Simulation summary

Lu2Br5 [P2_1/m, No. 11], uniaxial strain ε = -1.5% along [010] / rVV10 / volume 28.5 Å3/atom
BaCaMg4As4 [Cmmm, No. 65] / r²SCAN / volume 24.6 Å3/atom
R-diniobium pentoxide, biaxially strained by +1.5% in the (100) plane / PET-MAD-S 1.6 (machine-learned potential) / volume 14.3 Å3/atom; vs measured: unstrained Nb2O5 (C2/m): volume = 14.64 Å³/atom (diffraction)
WNb3C2N2 [P3m1] / GGA-PBEsol / volume 10.7 Å3/atom